Simulation summary

In experiments on Ni2TiSn (Fm-3m), the formation enthalpy is -187 kJ/mol, or -0.485 eV/atom (298 K, direct reaction calorimetry).
Task: estimate the HSEsol result for full-Heusler Ni2TiSn.
Answer: formation energy from the elements -0.56 eV per atom

Experiment gives ScRh3 (Pm-3m) a formation enthalpy of -207 kJ/mol (give or take 0.015, by direct synthesis calorimetry).
Task: estimate the revPBE result for L12 ScRh3.
Answer: formation energy from the elements -0.59 eV per atom

In experiments on GaAsO4 (P3121), the formation enthalpy is -240.6 kcal/mol (298 K).
Q: What does HSEsol give for α-quartz-type GaAsO4 (P3121)?
A: The formation energy from the elements is -1.64 eV per atom.

Task: estimate the optB88-vdW result for α-caesium lead chloride.
Answer: formation energy from the elements -1.75 eV per atom

When CuFeS2 (I-42d) is measured, the formation enthalpy is -194 kJ/mol (at 298.15 K, from equilibrium measurements).
Q: What does DFT-PBE give for chalcopyrite copper iron disulfide?
A: The formation energy from the elements is -0.37 eV per atom.

Experimentally, RuSe2 (Pa-3) has a formation enthalpy of -160 kJ/mol (at 298 K, from decomposition pressures).
Q: What does DFT-PBE give for cubic ruthenium diselenide (Pa-3)?
A: The formation energy from the elements is -0.41 eV per atom.

As measured, ZnSb (Pbca) has a formation enthalpy of -15 kJ/mol (298 K, thermochemical tables).
Q: What does RPBE give for orthorhombic ZnSb (Pbca)?
A: The formation energy from the elements is -0.05 eV per atom.

Q: What does DFT-r2SCAN give for orthorhombic Rb2AgVS4 (Fddd)?
A: The formation energy from the elements is -1.14 eV per atom.